Computed values

r2SCAN meta-GGA gives hexagonal AuPd4In3 (P-6m2, No. 187) an average volume per atom of 18.7 Å^3/atom.

MACE-MPA-0 (machine-learned potential) gives TiAlO3 (R3c) (remark: without LO-TO splitting) a top zone-centre optical mode of 678 cm^-1.

DFT (PBEsol) predicts that cubic perovskite BaTiO3 has a ΔHf of -3.26 eV per atom. As measured, BaTiO3 (P4mm) has a formation enthalpy of -1659.8 kJ/mol (298 K).

PET-OMat-S (machine-learned potential) gives Li2CdSnSe4 (I-42m) an average volume per atom of 26.9 Å^3/atom. Experiment gives Li2CdSnSe4 (Pna21) a volume of 25.80 Å³/atom (293 K, diffraction).

DFT (PBE) predicts that TiSi2O6 (C2) has a calculated E_gap of 4.12 eV.

r2SCAN+rVV10 gives hexagonal PbCdSe2 (P-6m2, No. 187) an average volume per atom of 34.5 Å^3/atom.

r2SCAN meta-GGA predicts that hexagonal Lu8Te (P-62m, No. 189) has a DOS within ~0.2 eV of EF of 0.835 states/eV per atom.

DFT-LDA predicts that ZrH4 (Cmcm) has a ΔHf of -0.36 eV per atom.

SCAN predicts that B1 NaF (-0.75% biaxial strain in the (111) plane) has a calculated direct band gap of 7.094 eV. When unstrained NaF (Fm-3m) is measured, the band gap is 11.5 eV (approximate value).

DFT-LDA predicts that trigonal ordered Si0.25Ge0.75 (P3m1, No. 156) (+1.5% biaxial strain in the (0001) plane) has a strain along the (0001) plane normal of -0.523 %.

r2SCAN meta-GGA predicts that fcc Ir (Fm-3m) has a DOS within ~0.2 eV of EF of 0.882 states/eV per atom, a Fermi-surface average of vF of 8.176 10⁵ m/s, a modulus of rigidity (Hill average) of 237.3 GPa, an E_Hill of 589.0 GPa, an elastic stiffness constant C11 of 631.9 GPa and an elastic stiffness constant C12 of 253.2 GPa. When it is measured, the shear modulus is 208.88 GPa (A1 (fcc)), the Young's modulus is 530 GPa, the C11 is 580 GPa (fcc, 298 K) and the C12 is 242 GPa (single crystal, 300 K).

DFT (PBEsol) predicts that trigonal CrMnTe2 (P-3m1, No. 164) has a net spin moment of 1.76 μ_B/atom.